formula & symmetry & case & experiment & method & remark & result \\
\hline
HfZr3O8 & Pmmm & - & - & PBEsol & - & formation energy -3.53 eV/atom \\
rhombohedral AgCu2Ti2 & R3m & - & - & PET-OMat-S (machine-learned potential) & - & elastic stiffness c11 137.9 GPa; elastic stiffness c12 90.38 GPa; elastic stiffness c13 84.88 GPa; elastic stiffness c33 184.4 GPa; elastic stiffness c44 36.40 GPa \\
tetragonal VSi5C6 & P-4m2 & +1.5% uniaxial strain along [001] & - & r²SCAN & - & density of states within about 0.4 eV of the Fermi energy 0.203 states/eV per atom \\
monoclinic Pd2NiPtGe4 & Pm & -1.5% biaxial strain in the (100) plane & - & SevenNet-l3i5 (machine-learned potential) & - & cell volume per atom 15.8 Å³/atom \\
hexagonal AlZn & P-6m2 & - & - & PBE & without LO-TO splitting & ω_max(Γ) 212 1/cm \\
hexagonal Ti6BSi2 & P-62m & -0.8% biaxial strain in the (0001) plane & - & WC & - & density of states within about 0.2 eV of the Fermi energy 0.672 states/eV per atom \\
rhombohedral In2PBr & R3m & - & - & PBEsol+D3 & - & m_e* 0.22 m_0 \\
cubic trigermanium tetranitride & I-43d & - & Ge3N4 (Fd-3m): refractive index 2.4 (Brillouin scattering combined with laser ultrasonics) & PBEsol & - & lowest Γ-point phonon frequency excluding acoustic modes (imaginary reported as negative) 143.5 1/cm; one-third of the trace of the high-frequency dielectric tensor 5.821; long-wavelength refractive index n_∞ averaged over polarisation directions 2.413; signed birefringence (n_ε − n_ω) 0.000 \\
tetragonal silicon(IV) oxide & I41/amd & -0.8% uniaxial strain along [100] & unstrained SiO2 (rutile (stishovite), P42/mnm): highest zone-centre phonon 967 cm⁻¹ (Raman scattering) & BKS (force field) & without LO-TO splitting & ω_max(Γ) 1022 1/cm \\
PbHgSe2 & R3m & - & - & LDA & - & m_h* (harmonic average over directions) 0.124 m_0 \\
trigonal ordered CuIn0.5Al0.5O2 & P-3m1 & - & - & SevenNet-0+D3(BJ) (machine-learned potential) & without LO-TO splitting & ω_max(Γ) 758 1/cm \\
monoclinic TiIr3O8 & C2/m & +1.2% uniaxial strain along [010] & - & SevenNet-l3i5 (machine-learned potential) & - & strain energy per atom 1.427 meV per atom; longitudinal stress in uniaxial tension (+) or compression (−) 3.536 GPa \\
orthorhombic W3TaGeSi7 & Imm2 & - & - & PBEsol & - & theoretical VBM–CBM gap 0.00 eV \\
MgCdCa2O4 & P3m1 & - & - & PET-OMat-S (machine-learned potential) & - & cell volume per atom 15.4 Å³/atom \\
BaSrMn2O6 & P-6m2 & - & - & CHGNet 0.3.0 (machine-learned potential) & without LO-TO splitting & ω_max(Γ) 610 1/cm \\
cubic CsKAgSbCl6 & F-43m & - & - & r²SCAN & - & a 10.63 angstrom; ρ 3.393 g/cm3; ⟨d_NN⟩ 2.869 angstrom \\